Benchmark for high quartz (SiO2)

### Volume
| source | value | notes |
|---|---|---|
| PET-MAD-S 1.6 (machine-learned potential) | 13.67 Å³/atom | calculated |
| Vashishta (force field) | 13.33 Å³/atom | calculated |
| SevenNet-l3i5+D3(BJ) (machine-learned potential) | 13.85 Å³/atom | calculated |
| DFT (r2SCAN) | 13.67 Å³/atom | calculated |
| rigid-ion Morse (force field) | 13.85 Å³/atom | calculated |
| SevenNet-l3i5 (machine-learned potential) | 14.02 Å³/atom | calculated |
| DFT (LDA) | 13.4 Å³/atom | calculated |
| PBE+D3(BJ) | 13.79 Å³/atom | calculated |
| non-SCC DFTB (tight binding) | 13.02 Å³/atom | calculated |
| vdW-DF-cx | 13.95 Å³/atom | calculated |
| r2SCAN+rVV10 | 13.61 Å³/atom | calculated |
| DFT (PBEsol) | 13.86 Å³/atom | calculated |
| DFT (PBE) | 14.02 Å³/atom | calculated |
| Tersoff (force field) | 14.28 Å³/atom | calculated |
| experiment | 13.23 Å³/atom | diffraction |

### Lattice constant a
| source | value | notes |
|---|---|---|
| DFT (LDA) | 5.026 Å | calculated |
| DFT (PBEsol) | 5.086 Å | calculated |
| DFT (PBE) | 5.107 Å | calculated |
| DFT (r2SCAN) | 5.062 Å | calculated |
| experiment | 5.02 Å | β-quartz |
| experiment | 5.01 Å | β-quartz, high-temperature phase |

### Density
| source | value | notes |
|---|---|---|
| DFT (r2SCAN) | 2.433 g/cm³ | calculated |
| DFT (PBEsol) | 2.4 g/cm³ | calculated |
| DFT (LDA) | 2.482 g/cm³ | calculated |
| DFT (PBE) | 2.371 g/cm³ | calculated |
| experiment | 2.53 g/cm³ | β-quartz |
| experiment | 2.533 g/cm³ | high quartz (hexagonal, called α in source), high-temperature form |
| experiment | 2.52 g/cm³ | high-temperature quartz, high-temperature form |

### Lattice constant c
| source | value | notes |
|---|---|---|
| DFT (PBE) | 5.588 Å | calculated |
| DFT (LDA) | 5.512 Å | calculated |
| DFT (PBEsol) | 5.566 Å | calculated |
| DFT (r2SCAN) | 5.544 Å | calculated |
| experiment | 5.46 Å | high-quartz |
| experiment | 5.457 Å | high quartz, high-temperature form |
| experiment | 5.459 Å | β-quartz |